- GaZnLi in P$\bar{6}$m2: DFT (PBEsol) formation energy -0.2 eV/atom
- AlSrSi in P$\bar{6}$m2: linear response in PBEsol electron-phonon coupling λ 0.75
- Ni$_{2}$HfSi$_{2}$ in I4/mmm: DFT (r2SCAN) share of sunlight that a flat surface absorbs 45 %, plasmonic quality −ε1/ε2 at 633 nm 0.00, reflectance at 633 nm 42 %, contrast of the reflectance between polarisations at 633 nm 7 points, ratio of the second-greatest to the greatest of the three principal plasma energies 0.71
- Ca3MgSi2 in P21/m: LAK volume 25 Å³/atom
- La2Ni2Te in P-6m2: DFT (r2SCAN) formation energy -0.9 eV/atom
- thorium ditelluride in Pnma, gap: G0W0, wavelength: 1064, thickness: 500: r2SCAN+rVV10 with independent particles and G0W0's gap, at long wavelengths long-wave refractive index by independent particles 3.50, long-wave birefringence by independent particles 0.041
- Co$_{4}$GdB$_{4}$ in P4$_{2}$/nmc: DFT (r2SCAN) largest atomic moment 6.96 μB, magnetisation 1.28 T, size of the spin polarisation at Fermi level 63 %, lead of parallel spins over the best other order 6 meV per magnetic atom
- Al$_{2}$LiSe$_{3}$I in Cm: DFT (PBEsol) formation energy -0.9 eV/atom
- half-Heusler SnAuMg: DFT (PBEsol) volume 22 Å³/atom; vs expt.: volume 21.95 Å³/atom (diffraction)
- Ca2TaN3 in C2/m, gap: HSE06, wavelength: 589, thickness: 500: DFT (r2SCAN) computed Kane energy of the transition across the least direct gap 1.77 eV
- CdNdOBr$_{3}$ in P$\bar{3}$m1, temperature: 300: r2SCAN+rVV10 mean lattice thermal conductivity with one isotope of each element at 300 K by the Boltzmann equation in r2SCAN 3.60 W/(m K), share of the heat-carrying phonons' scattering that is by four-phonon collisions at 300 K by the Boltzmann equation in r2SCAN 12 %, free path beyond which half of the heat is carried at 300 K by the Boltzmann equation in r2SCAN 33.7 nm
- LiNbO3-type ZnGeO3 in R3c: DFT (r2SCAN) density 6.52 g/cm³, energy above competing phases 81 meV/atom, cohesive energy 4.47 eV/atom
- thoria in Pnma: hybrid DFT (HSE06) computed band gap 5.0 eV; vs expt.: ThO2 (fluorite, Fm-3m): band gap 6.0 eV
- CaSr$_{2}$Ba$_{3}$O$_{6}$ in Pmm2: DFT (r2SCAN) formation energy -2.8 eV/atom
- calcium metagermanate in R$\bar{3}$c: hybrid DFT (HSE06) net magnetic moment 0.0 μB/atom
- 2H-NbLiS$_{2}$ in P6$_{3}$/mmc, carriers: both: a calculation of masses (PBEsol's bands fitted to HSE06's, with spin-orbit coupling only for holes) complexity factor of the holes in HSE06 1, assured complexity factor of the holes in HSE06 1, least vertical distance from the holes' band to the next, near its edge, in HSE06 0.75 eV